First-principles data

| Formula | Symmetry | Method | Result | measured |
|---|---|---|---|---|
| BaYAgSe$_3$ | Cmcm | hybrid DFT (HSE06) | theoretical E$_g$^dir 2.39 eV; theoretical E$_g$ (with SOC) 2.00 eV; D$_{calc}$ 5.81 g/cm^3; formation energy with respect to competing phases -16 meV per atom | - |
| Ba$_2$CaSeO$_6$ | Fm$\bar{3}$m | hybrid DFT (HSE06) | theoretical E$_g$^dir 4.26 eV | - |
| BaSiSe$_3$ | C2/m | hybrid DFT (HSE06) | theoretical E$_g$^dir 3.11 eV | - |
| BaY$_2$PdO$_5$ | P4/mbm | hybrid DFT (HSE06) | theoretical E$_g$^dir 4.17 eV; theoretical E$_g$ (with SOC) 4.02 eV; D$_{calc}$ 6.73 g/cm^3; formation energy with respect to competing phases 34 meV per atom | - |
| K$_6$CdBr$_8$ | Fm$\bar{3}$m | hybrid DFT (HSE06) | theoretical E$_g$^dir 4.68 eV | - |
| stannous selenide | Pnma | HSE06+D3 | theoretical E$_g$^dir 0.91 eV; theoretical E$_g$ (with SOC) 0.79 eV; D$_{calc}$ 6.51 g/cm^3; formation energy with respect to competing phases -120 meV per atom | smallest direct gap = 1.05 eV (orthorhombic layered Pmcn, 300 K, polarised white-light reflection/transmission), band gap = 0.9 eV (approximate), density = 6.18 g/cm³ (orthorhombic distorted rock salt, 300 K) |
| Gd$_3$InO$_6$ | R$\bar{3}$ | hybrid DFT (HSE06) | theoretical E$_g$^dir 5.21 eV; theoretical E$_g$ (with SOC) 4.97 eV | - |
| hexagonal InGaO$_3$ | - | hybrid DFT (HSE06) | theoretical E$_g$^dir 3.51 eV; theoretical E$_g$ (with SOC) 3.28 eV | InGaO3 (β-Ga2O3 type, C2/m): band gap = 3.3 eV (approximate) |
| Ba$_5$Ta$_4$O$_{15}$ | P$\bar{3}$m1 | hybrid DFT (HSE06) | theoretical E$_g$^dir 4.67 eV; theoretical E$_g$ (with SOC) 4.54 eV; D$_{calc}$ 7.96 g/cm^3; formation energy with respect to competing phases -22 meV per atom | optical gap = 3.97 eV (hexagonal layered perovskite, powder, 298 K, UV-vis diffuse reflectance) |
| PbHg$_2$I$_6$ | C2/c | hybrid DFT (HSE06) | theoretical E$_g$^dir 2.76 eV | - |
| La2Ga4O9 | Pbam | hybrid DFT (HSE06) | theoretical E$_g$^dir 4.59 eV | - |
| Na$_5$GdMo$_4$O$_{16}$ | I4$_1$/a | hybrid DFT (HSE06) | theoretical E$_g$^dir 5.41 eV; theoretical E$_g$ (with SOC) 5.40 eV | - |
| cobalt(II) niobate | P4$_2$/mnm | hybrid DFT (HSE06) | theoretical E$_g$^dir 3.23 eV; D$_{calc}$ 5.53 g/cm^3; formation energy with respect to competing phases 21 meV per atom | CoNb2O6 (Pbcn): density = 5.56 g/cm³ |
| Y2Te4O11 | C2/c | hybrid DFT (HSE06) | theoretical E$_g$^dir 4.73 eV | - |
| Y$_7$Cu$_3$Te$_{12}$ | P1 | hybrid DFT (HSE06) | theoretical E$_g$^dir 1.83 eV; theoretical E$_g$ (with SOC) 0.81 eV | - |
| KGdSiS4 | P21/m | hybrid DFT (HSE06) | theoretical E$_g$^dir 3.72 eV | - |
| RbLaO$_2$ | R$\bar{3}$m | hybrid DFT (HSE06) | theoretical E$_g$^dir 4.86 eV; theoretical E$_g$ (with SOC) 4.76 eV | - |
| Bi2GeO5 | Cmc21 | hybrid DFT (HSE06) | theoretical E$_g$^dir 3.91 eV; theoretical E$_g$ (with SOC) 3.46 eV | Bi2GeO5 (orthorhombic, Cmc21): optical gap = 3.35 eV (powder, nanostructure, from absorption edge near 370 nm, nanosheet microflowers, UV-vis diffuse reflectance) |
| CsTaS$_3$ | P6$_3$mc | hybrid DFT (HSE06) | theoretical E$_g$^dir 1.06 eV; theoretical E$_g$ (with SOC) 1.06 eV | - |
| As$_2$TeSe$_2$ | C2/m | hybrid DFT (HSE06) | theoretical E$_g$^dir 1.27 eV; theoretical E$_g$ (with SOC) 1.06 eV | As2TeSe2 (amorphous): optical gap = 1.01 eV (optical absorption edge) |
| Cu$_2$MgSnTe$_4$ | I$\bar{4}$2m | hybrid DFT (HSE06) | theoretical E$_g$^dir 0.99 eV; D$_{calc}$ 5.36 g/cm^3; formation energy with respect to competing phases 1 meV per atom | - |
| CuHg$_2$AlTe$_4$ | Pmn2$_1$ | hybrid DFT (HSE06) | theoretical E$_g$^dir 1.01 eV | - |
| CdZnSeS | R3m | hybrid DFT (HSE06) | theoretical E$_g$^dir 1.63 eV; theoretical E$_g$ (with SOC) 1.50 eV | Cd0.5Zn0.5S0.5Se0.5 (wurtzite, P63mc): band gap = 2.45 eV (film, 300 K, optical transmission) |
| nickel(II) metavanadate | P$\bar{1}$ | hybrid DFT (HSE06) | theoretical E$_g$^dir 3.11 eV | - |
| La$_2$GaN$_3$ | C2/c | hybrid DFT (HSE06) | theoretical E$_g$^dir 2.77 eV; theoretical E$_g$ (with SOC) 2.62 eV | - |
| CaZn$_2$P$_2$ | P$\bar{3}$m1 | hybrid DFT (HSE06) | theoretical E$_g$^dir 1.94 eV | - |
| Hg$_2$CdTe$_2$S | Cmc2$_1$ | hybrid DFT (HSE06) | theoretical E$_g$^dir 0.66 eV; theoretical E$_g$ (with SOC) 0.47 eV | - |
| α-B2O3 | P3121 | hybrid DFT (HSE06) | theoretical E$_g$^dir 8.78 eV | - |
| Sr$_3$Ga$_2$N$_4$ | Pnna | hybrid DFT (HSE06) | theoretical E$_g$^dir 2.82 eV; theoretical E$_g$ (with SOC) 2.81 eV | - |
| In$_3$AlP$_4$ | P$\bar{4}$m2 | hybrid DFT (HSE06) | theoretical E$_g$^dir 1.89 eV; theoretical E$_g$ (with SOC) 1.85 eV | In3AlP4 (alloy, P63mc): band gap = 2.05 eV (nanostructure, 300 K, cathodoluminescence) |
| Zn$_4$Se$_3$S | I$\bar{4}$2m | hybrid DFT (HSE06) | theoretical E$_g$^dir 2.67 eV; theoretical E$_g$ (with SOC) 2.55 eV | - |
| V$_2$MoO$_8$ | Cmm2 | hybrid DFT (HSE06) | theoretical E$_g$^dir 2.61 eV | - |